{"formula": "rhombohedral Ba2SbBr", "sg": "R-3m", "xc": "HSE06", "calculated direct band gap [eV]": 1.689, "Voigt–Reuss–Hill shear modulus [GPa]": 11.77, "modulus of elasticity (Hill average) [GPa]": 29.82, "elastic modulus C11 [GPa]": 42.78, "elastic modulus C12 [GPa]": 15.32, "elastic modulus C13 [GPa]": 14.15}
{"formula": "monoclinic rubidium zinc iodide (RbZn2I5)", "sg": "C2", "xc": "HSE06", "calculated direct band gap [eV]": 4.060, "harmonic mean of the directional hole effective masses [m0]": 1.058}
{"formula": "tetragonal lead cadmium sulfide (Pb2CdS3)", "sg": "I4/mmm", "case": "+1% (110) biaxial strain", "xc": "LDA (VWN)", "remark": "doubtful: the gap is so narrow that the bands may be crossed or inverted", "calculated direct band gap [eV]": 0.926}
{"formula": "rhombohedral yttrium tungsten oxide (Y6WO12)", "sg": "R-3", "case": "external pressure of 4 GPa", "xc": "DD-RSH-CAM", "calculated direct band gap [eV]": 5.534, "median optical transition energy E_med [eV]": 11.61}
{"formula": "rhombohedral barium lead tin oxide (BaPbSn2O6)", "sg": "R32", "xc": "HSE06", "calculated direct band gap [eV]": 3.257}
{"formula": "C3H20N4S10", "sg": "Fmm2", "case": "at 1 GPa", "xc": "HSE06+D3(BJ)", "calculated direct band gap [eV]": 2.537}
{"formula": "monoclinic PbSiO3", "sg": "P2/c", "xc": "HSE06", "calculated direct band gap [eV]": 4.301}
{"formula": "Cs2LiBiCl6", "sg": "Fm-3m", "xc": "r2SCAN", "calculated direct band gap [eV]": 4.354}
{"formula": "trigonal Ga2Al2PAs3", "sg": "P3m1", "case": "uniaxial strain ∥ [0001]: +2%, transverse dimensions constant", "xc": "SCAN", "calculated direct band gap [eV]": 1.311}
{"formula": "orthorhombic Ca3ScNP2", "sg": "Immm", "xc": "HSE06", "calculated direct band gap [eV]": 1.410}
{"formula": "MgZn3Hg2Te6", "sg": "C2", "xc": "revM11", "calculated direct band gap [eV]": 5.545}
{"formula": "trigonal mercury zinc sulfide (HgZn3S4)", "sg": "P3m1", "case": "+2% (0001) biaxial strain", "xc": "MN12-SX", "calculated direct band gap [eV]": 1.777, "harmonic mean of the directional hole effective masses [m0]": 0.499}
{"formula": "tetragonal Al4SnSiTe2", "sg": "I-4", "case": "+1% (001) biaxial strain", "xc": "HSE06", "calculated direct band gap [eV]": 1.560, "E_strained − E_unstrained [meV per atom]": 1.443, "mean in-plane stress σ∥ (positive = tensile) [GPa]": 0.812}
{"formula": "monoclinic sodium zinc iodide (NaZnI3)", "sg": "C2/m", "xc": "vdW-DF", "calculated direct band gap [eV]": 2.777}
{"formula": "monoclinic strontium magnesium lead telluride (SrMg2PbTe4)", "sg": "P2/m", "xc": "TASK", "calculated direct band gap [eV]": 2.563}
{"formula": "tetragonal beryllium cadmium telluride (BeCd4Te5)", "sg": "I-4", "xc": "LDA", "calculated direct band gap [eV]": 1.123}
{"formula": "θ-Al2O3", "sg": "C2/m", "case": "+1.2% uniaxial strain along [100]", "xc": "PBEsol", "calculated direct band gap [eV]": 4.771, "observed": "unstrained Al2O3 (α, R-3c): band gap 8.8 eV (direct)"}
{"formula": "PbTaNbV2O11", "sg": "R3m", "case": "+2% biaxial strain in the (0001) plane", "xc": "DD-PBE0", "calculated direct band gap [eV]": 4.127}
{"formula": "triclinic CuAg3Hg2Si2S8", "sg": "P1", "case": "external pressure of 1 GPa", "xc": "HSE06", "calculated direct band gap [eV]": 1.726}
{"formula": "trigonal SiC", "sg": "P3m1", "case": "uniaxial strain ∥ [1-100]: +2%, transverse dimensions constant", "xc": "PBEsol+D3(BJ)", "calculated direct band gap [eV]": 2.671, "observed": "unstrained SiC (3C, F-43m): smallest direct gap 6.0 eV (298 K)"}
{"formula": "trigonal InAlB2N4", "sg": "P3m1", "xc": "HSE06", "calculated direct band gap [eV]": 2.023, "median optical transition energy E_med [eV]": 10.09}
{"formula": "monoclinic CH7P7O4", "sg": "Pc", "case": "+1% (100) biaxial strain", "xc": "HISS", "calculated direct band gap [eV]": 2.582, "harmonic mean of the directional hole effective masses [m0]": 1.617}
{"formula": "orthorhombic ScOI", "sg": "Pmmn", "xc": "LDA (VWN)", "calculated direct band gap [eV]": 1.973}
{"formula": "LiTePSe", "sg": "R3m", "xc": "HSE06", "calculated direct band gap [eV]": 0.364, "harmonic mean of the directional hole effective masses [m0]": 0.065}
{"formula": "MgCd3O4", "sg": "P-4m2", "xc": "HSE12", "calculated direct band gap [eV]": 1.987}
{"formula": "monoclinic strontium lutetium niobium oxide (Sr2LuNbO6)", "sg": "C2/m", "xc": "PBEsol", "calculated direct band gap [eV]": 3.101}
{"formula": "monoclinic C10H4Br2N4S4", "sg": "P21/c", "case": "external pressure of 1 GPa", "xc": "HSE06+D3(BJ)", "calculated direct band gap [eV]": 1.967, "harmonic mean of the directional hole effective masses [m0]": 1.085}
{"formula": "tetragonal SiO2", "sg": "I41/amd", "xc": "r²SCAN+D3(BJ)", "calculated direct band gap [eV]": 6.534, "observed": "SiO2 (P42/mnm): optical gap 8.75 eV (single crystal, 290 K, optical absorption threshold)"}
{"formula": "orthorhombic In3BP2As2", "sg": "Cmm2", "xc": "GW (G₀W₀@HSE06)", "calculated direct band gap [eV]": 1.236}
{"formula": "rhombohedral potassium thallium calcium bromide (KTlCa2Br6)", "sg": "R3", "xc": "HSE06", "calculated direct band gap [eV]": 5.094, "median optical transition energy E_med [eV]": 9.018}
{"formula": "tetragonal calcium bismuth oxide (Ca5Bi2O2)", "sg": "P4/mmm", "case": "ε_biax = +3.6% in the (001) plane, all other strains zero", "xc": "RS-DDH", "calculated direct band gap [eV]": 1.436, "median optical transition energy E_med [eV]": 4.126}
{"formula": "BTe3O3F15", "sg": "P63/m", "case": "-3% biaxial strain in the (0001) plane", "xc": "evGW0@r²SCAN", "calculated direct band gap [eV]": 9.675}